We ran r2SCAN+rVV10 on orthorhombic Br4 S1 (Ama2, no. 40) and found that its atomic volume is 30.8 Å³ per atom.
When Sr2UNpO6 (P21/c) is calculated with r2SCAN+U, the atomic volume is 16.0 Å³ per atom.
We ran r2SCAN meta-GGA on monoclinic As4 Hf2 Ni1 Pd3 Zr1 (Pm, no. 6) and found that its atomic volume is 17.6 Å³ per atom.
When Mn7BO12 (I41/acd) is calculated with r2SCAN+U, the atomic volume is 9.9 Å³ per atom.
When monoclinic Bi1 Cs3 La2 Se6 (C2/m, no. 12) is calculated with r2SCAN+rVV10, the atomic volume is 35.0 Å³ per atom.
We ran r2SCAN+rVV10 on orthorhombic Ba3 Ga1 Sb3 (Pnma, no. 62) and found that its atomic volume is 38.3 Å³ per atom.
When orthorhombic Na2HPO3·5H2O (Pmn21, no. 31) is calculated with r2SCAN+rVV10, the atomic volume is 9.2 Å³ per atom. In the lab, it shows a volume of 9.72 Å³/atom (diffraction).
We ran r2SCAN meta-GGA on orthorhombic Co1 La1 Sn3 (Cmmm, no. 65) and found that its atomic volume is 24.6 Å³ per atom.
We ran r2SCAN meta-GGA on tetragonal Ag2 Ce1 Cs1 F8 (I422, no. 97) and found that its atomic volume is 17.4 Å³ per atom.
When tetragonal Nb1 Ta4 W5 (P4/mmm, no. 123) is calculated with r2SCAN meta-GGA, the atomic volume is 16.8 Å³ per atom.
When C18H42B20 (P-1) is calculated with r2SCAN+rVV10, the atomic volume is 8.9 Å³ per atom.
We ran r2SCAN meta-GGA on orthorhombic As1 Ni1 Ta2 (Amm2, no. 38) and found that its atomic volume is 15.2 Å³ per atom.
We ran r2SCAN meta-GGA on monoclinic S8 Si2 Sr1 Y2 (Cc, no. 9) and found that its atomic volume is 23.1 Å³ per atom.
We ran r2SCAN meta-GGA on Mg (Im-3m) and found that its atomic volume is 22.5 Å³ per atom. In experiments on Mg (P63/mmc), the volume is 23.24 Å³/atom (diffraction).
When tetragonal Ga1 Hf2 Ru3 (P4/mmm, no. 123) is calculated with r2SCAN meta-GGA, the atomic volume is 15.7 Å³ per atom.
We ran r2SCAN meta-GGA on trigonal Au2 Ga2 La1 Mg1 (P-3m1, no. 164) and found that its atomic volume is 20.8 Å³ per atom.
When NbCo2Pt (P4/mmm) is calculated with r2SCAN meta-GGA, the atomic volume is 13.2 Å³ per atom.
We ran r2SCAN meta-GGA on orthorhombic Ga2 Y1 Zn3 (Immm, no. 71) and found that its atomic volume is 17.8 Å³ per atom.
We ran r2SCAN meta-GGA on hexagonal Au1 Cu6 Pd1 (P-6m2, no. 187) and found that its atomic volume is 12.7 Å³ per atom.
When monoclinic Ce1 K2 Pa2 Se6 (C2/m, no. 12) is calculated with r2SCAN+rVV10, the atomic volume is 32.8 Å³ per atom.
When Ba5Ru2O9(O2) (C2/c) is calculated with r2SCAN meta-GGA, the atomic volume is 15.5 Å³ per atom.
We ran r2SCAN meta-GGA on CsDy(SeO4)2 (P-3) and found that its atomic volume is 19.2 Å³ per atom.
When trigonal Br9 Cs3 Pu2 (P-3m1, no. 164) is calculated with r2SCAN+rVV10, the atomic volume is 38.0 Å³ per atom.
We ran r2SCAN+rVV10 on triclinic CuC6H8O4·2H2O (P-1, no. 2) and found that its atomic volume is 7.9 Å³ per atom. Measurements on it find a volume of 8.52 Å³/atom (293 K, diffraction).
When Ru2FeGa (P4/mmm) is calculated with r2SCAN meta-GGA, the atomic volume is 13.2 Å³ per atom.
When Sc3Ru2Pt (P4/mmm) is calculated with r2SCAN meta-GGA, the atomic volume is 16.7 Å³ per atom.
When CsRhNp2S4 (Cmcm) is calculated with r2SCAN meta-GGA, the atomic volume is 25.0 Å³ per atom.
When cubic Ag1 Al1 Cl6 Fr2 (Fm-3m, no. 225) is calculated with r2SCAN+rVV10, the atomic volume is 26.7 Å³ per atom.
When monoclinic Cl4 Cu1 Rb1 (C2/c, no. 15) is calculated with r2SCAN+rVV10, the atomic volume is 25.6 Å³ per atom.
When tetragonal Al7 Cu1 Sr2 (P-4m2, no. 115) is calculated with r2SCAN meta-GGA, the atomic volume is 21.3 Å³ per atom.
When orthorhombic F3 K1 O2 W1 (Imma, no. 74) is calculated with r2SCAN meta-GGA, the atomic volume is 16.2 Å³ per atom.
When C12H15NO4 (P-1) is calculated with r2SCAN+rVV10, the atomic volume is 8.4 Å³ per atom.